Calculations on NbVC2 [Pmmn, no. 59] (superlattice period 4 + 4) with HISS yield a volume of 9.8 Å³/atom.
Calculations on chalcopyrite magnesium silicon phosphide with PET-MAD-S 1.6 (machine-learned potential) yield a volume of 21.0 Å³/atom. Experiment gives it a volume of 20.65 Å³/atom (diffraction).
With LDA, we obtain for NbAsP [Cm, no. 8] a volume of 16.4 Å³/atom.
With PET-OMat-S (machine-learned potential), we obtain for Fe3Ge [Pm-3n] a volume of 12.0 Å³/atom. In the lab, Fe3Ge (P63/mmc) shows a volume of 12.21 Å³/atom (diffraction).
Calculations on AuIn [P63/mmc, no. 194] with PBEsol yield a volume of 21.9 Å³/atom.
Calculations on silver dicyanamide [Cmcm, no. 63] with rev-vdW-DF2 (remark: doubtful: two programs disagree under rev-vdW-DF2) yield a volume of 14.2 Å³/atom. When AgC2N3 (Pnma) is measured, the volume is 14.53 Å³/atom (diffraction).
Calculations on silver [Im-3m, no. 229] with sX-LDA yield a volume of 17.5 Å³/atom. When Ag (Fm-3m) is measured, the volume is 16.87 Å³/atom (diffraction).
Calculations on TiCoRhSi [Cmmm, no. 65] (superlattice period 2 + 2) with r²SCAN yield a volume of 12.6 Å³/atom.
Calculations on AlGaSe3 [Pmm2, no. 25] (superlattice period 1 + 1) with PBEsol yield a volume of 24.5 Å³/atom.
With PBEsol, we obtain for NiPtCu6 [I4mm, no. 107] (superlattice period 1 + 1) a volume of 11.7 Å³/atom.
Calculations on Ba2SnPbO6 [P4/mmm, no. 123] (superlattice period 1 + 1) with SevenNet-l3i5 (machine-learned potential) yield a volume of 15.6 Å³/atom.
With r²SCAN, we obtain for BaNiS3 [P63/mmc, no. 194] a volume of 21.7 Å³/atom.
With HSE06, we obtain for ScHf2P [Cmcm, no. 63] a volume of 19.6 Å³/atom.
With r²SCAN+D3(BJ), we obtain for ZnSe [Fm-3m] a volume of 18.4 Å³/atom. As measured, ZnSe (F-43m) has a volume of 22.55 Å³/atom (diffraction).
Calculations on TlSnBi [P3m1, no. 156] with mBEEF yield a volume of 29.5 Å³/atom.
With PBEsol, we obtain for ordered W0.5Mo0.5Ru [P4/mmm, no. 123] a volume of 14.4 Å³/atom.
With N12, we obtain for Cu2GeSSe2 [Cmc21, no. 36] a volume of 20.2 Å³/atom.
With WC, we obtain for full-Heusler MnCo2Al a volume of 11.3 Å³/atom.
With PBEsol, we obtain for ScAu [Pmma, no. 51] a volume of 18.9 Å³/atom. As measured, ScAu (Pm-3m) has a volume of 19.14 Å³/atom (diffraction).
Calculations on Ti2SeS [P-6m2] (3 + 3 superlattice) with GFN1-xTB (tight binding) yield a volume of 16.9 Å³/atom.
With PBEsol+D3, we obtain for MgZnC [F-43m] (1 + 1 superlattice) a volume of 11.9 Å³/atom.
With PBEsol, we obtain for Cu3Au-type PtCu3 a volume of 12.4 Å³/atom.
With SevenNet-0 (machine-learned potential), we obtain for SnSeS [Pc, no. 7] (superlattice period 2 + 2) a volume of 31.9 Å³/atom.
Calculations on Er2BiSe [R-3m, no. 166] with SevenNet-0 (machine-learned potential) yield a volume of 26.8 Å³/atom.